First-principles data

According to rev-vdW-DF2, Mg₂CdSnO₄ (Pm) has a lowest optical phonon at the zone centre (negative if imaginary) of 85.41 cm⁻¹.

According to LDA, a sheet of Cd2AsCl (remark: doubtful: the k-mesh, or the interpolation on it, may be too coarse) has a lowest optical phonon at the zone centre (negative if imaginary) of 34.66 cm⁻¹.

At the GFN1-xTB (tight binding) level, a sheet of WSe2 (-0.5% biaxial strain in its plane) shows a lowest optical phonon at the zone centre (negative if imaginary) of 181.4 cm⁻¹.

At the GGA-PBE level, NaHgSb (P63/mmc) shows a lowest optical phonon at the zone centre (negative if imaginary) of -52.60 cm⁻¹.

According to GGA-PBEsol, α-titanium has a lowest optical phonon at the zone centre (negative if imaginary) of 129.1 cm⁻¹.

According to PET-MAD-S 1.6 (machine-learned potential), TlGaPAs (R3m) has a lowest optical phonon at the zone centre (negative if imaginary) of 44.92 cm⁻¹.

According to CHGNet 0.3.0+D3(BJ) (machine-learned potential), Cd₂SeS (P4̄m2) (+2% uniaxial deformation along [100], cell otherwise fixed) has a lowest optical phonon at the zone centre (negative if imaginary) of 50.23 cm⁻¹.

According to r²SCAN, SiGe (R3m) ((0001)-plane biaxial strain: +1%, cell clamped out of plane) has a lowest optical phonon at the zone centre (negative if imaginary) of 99.47 cm⁻¹.

At the GGA-PBEsol level, TiO2 (P3221) shows a lowest optical phonon at the zone centre (negative if imaginary) of 12.65 cm⁻¹.

According to GGA-PBEsol, MgCd₂S₂Se (P3m1) ((112̄0)-plane biaxial strain: -2.4%, cell clamped out of plane) has a lowest optical phonon at the zone centre (negative if imaginary) of 27.70 cm⁻¹.

According to GGA-PBEsol, Na2MgSe2 (Ibam) (+2.4% uniaxial strain along [001]) has a lowest optical phonon at the zone centre (negative if imaginary) of -37.31 cm⁻¹, a mean electronic relative permittivity of 4.403 and a long-wavelength refractive index (mean over directions) of 2.098.

According to PET-MAD-S 1.6 (machine-learned potential), CuAu-type InGaAs₂ (+3% uniaxial deformation along [110], cell otherwise fixed) has a lowest optical phonon at the zone centre (negative if imaginary) of 69.09 cm⁻¹.

According to MACE-MPA-0 (machine-learned potential), WGeSi (Fdd2) has a lowest optical phonon at the zone centre (negative if imaginary) of 100.5 cm⁻¹.

According to GGA-PBEsol, AlInPSb (Pmm2) has a lowest optical phonon at the zone centre (negative if imaginary) of 62.66 cm⁻¹.

According to PET-MAD-S 1.6 (machine-learned potential), InAl₅As₆ (Pmm2) has a lowest optical phonon at the zone centre (negative if imaginary) of 53.25 cm⁻¹.

According to PET-OMat-S (machine-learned potential), Cu2Al3 (P-3m1) (-1.6% biaxial strain in the (0001) plane) has a lowest optical phonon at the zone centre (negative if imaginary) of 133.7 cm⁻¹.

At the MACE-MPA-0 (machine-learned potential) level, Cs2Sn2Cl3Br3 (P-4m2) shows a lowest optical phonon at the zone centre (negative if imaginary) of -92.44 cm⁻¹.

At the MACE-MPA-0 (machine-learned potential) level, Cd₂ZnS₃ (P3m1) shows a lowest optical phonon at the zone centre (negative if imaginary) of 35.93 cm⁻¹.

At the PBE+D3(BJ) level, gallium telluride (R3m) (lattice fixed to that of GaSe) shows a lowest optical phonon at the zone centre (negative if imaginary) of 43.91 cm⁻¹.

At the GGA-PBEsol level, AlInNSb (Pmm2) shows a lowest optical phonon at the zone centre (negative if imaginary) of 79.14 cm⁻¹.

According to PW91, 4H-Ge (P63/mmc) (-2% biaxial strain in the (0001) plane) has a lowest optical phonon at the zone centre (negative if imaginary) of 46.95 cm⁻¹.

According to Stillinger-Weber (force field), gallium nitride (-1.2% [11̄00] uniaxial strain) has a lowest optical phonon at the zone centre (negative if imaginary) of 171.3 cm⁻¹.

At the PET-OMat-S+D3(BJ) (machine-learned potential) level, a two-dimensional structure of Bi₂Te₂Se shows a lowest optical phonon at the zone centre (negative if imaginary) of 38.04 cm⁻¹.

At the Stillinger-Weber (force field) level, greenockite (cadmium sulphide) shows a lowest optical phonon at the zone centre (negative if imaginary) of 96.47 cm⁻¹.

At the GGA-PBEsol level, TiGeO₄ (P2₁/c) (-4.5% [100] uniaxial strain) shows a lowest optical phonon at the zone centre (negative if imaginary) of 62.79 cm⁻¹, a mean electronic relative permittivity of 6.196 and a long-wavelength refractive index (mean over directions) of 2.489.

At the PET-MAD-S 1.6 (machine-learned potential) level, B19 TiPd (Pmma) (+3% [010] uniaxial strain) shows a lowest optical phonon at the zone centre (negative if imaginary) of 80.82 cm⁻¹.

According to GGA-PBE, β-silicon nitride (starting from the P63/m structure) has a lowest optical phonon at the zone centre (negative if imaginary) of 176.8 cm⁻¹, a mean electronic relative permittivity of 4.267, a long-wavelength refractive index (mean over directions) of 2.066 and a birefringence (extraordinary less ordinary index) of 0.020. In the lab, Si3N4 (P63/m) shows an electronic permittivity of 4 and a refractive index of 2.05 (β, at 589 nm, in the basal plane).

According to r²SCAN, thorium diantimonide (P4/nmm) (+1.5% (110) biaxial strain) has a lowest optical phonon at the zone centre (negative if imaginary) of 46.68 cm⁻¹.

At the PET-OMAD-S (machine-learned potential) level, WMoN₂ (P3̄m1) shows a lowest optical phonon at the zone centre (negative if imaginary) of 80.91 cm⁻¹.

At the SevenNet-l3i5 (machine-learned potential) level, InCuPtSn (F-43m) shows a lowest optical phonon at the zone centre (negative if imaginary) of 34.76 cm⁻¹.

According to PBE+D3(BJ), HfSSe (P3m1) (-1.5% [11̄00] uniaxial strain) has a lowest optical phonon at the zone centre (negative if imaginary) of 107.3 cm⁻¹.

At the GGA-PBEsol level, Ga₃AlN₄ (P3m1) shows a lowest optical phonon at the zone centre (negative if imaginary) of 106.5 cm⁻¹.